First-principles data

Crystal	Space group	System	Theory	Remark	Calculated band gap [eV]	measured
ordered Cd0.25Zn0.75Te	P-43m, No. 215	-	GLLB-SC	-	1.80	-
Ga4In2P5As	Cm, No. 8	-1.2% uniaxial strain along [100]	HSE06@PBE	-	1.42	-
ordered In0.5Al0.5P0.75As0.25	Pm, No. 6	-	PBEsol	-	0.94	-
zirconium selenide ZrSe2	Pca21, No. 29	at 7.5 GPa	HSE06@PBE	-	1.24	ZrSe2 (C6 (CdI2 type), P-3m1) at ambient pressure: optical gap = 1.2 eV (298 K)
WSTe	R3m	-	PBE0@PBE	-	1.52	-
lanthanum yttrium oxide La3YO6	Pm, No. 6	-0.5% biaxial strain in the (001) plane	HSE06@PBE	-	5.55	-
aluminum sulfide Al2S3	R-3c, No. 167	on the lattice of Fe2S3	LDA	-	0.69	unstrained Al2S3 (α, P61): band gap = 4.1 eV (300 K)
Pb2ZrSnO6	Amm2	-	PBEsol	-	2.27	-
rock-salt LiCl	-	-	GW (G0W0@PBE)	-	9.07	band gap = 9.5 eV (rock-salt, approximate)
silver copper sulfide AgCuS	Cmcm, No. 63	-1.2% uniaxial strain along [100]	HSEsol	-	0.91	unstrained AgCuS (room-temperature orthorhombic (beta), Cmc21): band gap = 1.25 eV (powder, 300 K, diffuse reflectance)
yttrium scandium indium nitride YSc2InN4	I-4m2, No. 119	+1% biaxial strain in the (001) plane	WC	-	0.73	-
yttrium indium fluoride YInF6	P4/mmm, No. 123	-1.5% biaxial strain in the (110) plane	HSE06@PBE	-	6.85	-
ordered In0.75Al0.25N	R3m, No. 160	-	LDA	doubtful: the gap is so narrow that the bands may be crossed or inverted	0.06	-
ordered AlP0.5As0.5	R3m, No. 160	-	HSE06@PBE	-	2.10	-
ordered Si0.5Ge0.5	Pmma, No. 51	-	GW (G0W0@LDA)	-	0.84	Si0.5Ge0.5 (alloy, amorphous): optical gap = 1.45 eV (film, hydrogenated a-Si,Ge:H, about 50 at.% Ge, glow discharge, Tauc plot)
ordered Hf0.25Ti0.75Si	P21/m, No. 11	P21/m order with 40% unlike pairs	LDA	-	0.00	-
ordered SnGe1.5Si0.5N4	Pm, No. 6	+2% biaxial strain in the (001) plane	PBE0@PBE	-	3.03	-
WAsBr	-	2D sheet, +2% biaxial strain in its plane	HSE06@PBE	-	1.34	-
hafnium nitride HfN	P63/mmc, No. 194	started as P63/mmc	LDA	-	0.00	HfN (Fm-3m): band gap = 0 eV (a metal, no gap)
Pb5C4Ge	R3m	at 1 GPa	PW91	-	0.00	-
Mn-Fe-Pt-Ni compound MnFePtNi9	P4mm, No. 99	+3% shear strain between [001] and [110]	PBEsol	-	0.00	-
lithium hydride LiH	Fm-3m, No. 225	+1% uniaxial strain along [111]	GW (G0W0@PBEsol)	-	4.73	-
wurtzite AlN	P63mc, No. 186	-	HSE06@PBE	-	5.54	band gap = 5.9 eV
gallium indium nitride Ga2InN3	P-3m1, No. 164	-	HSE06@PBE	-	1.27	-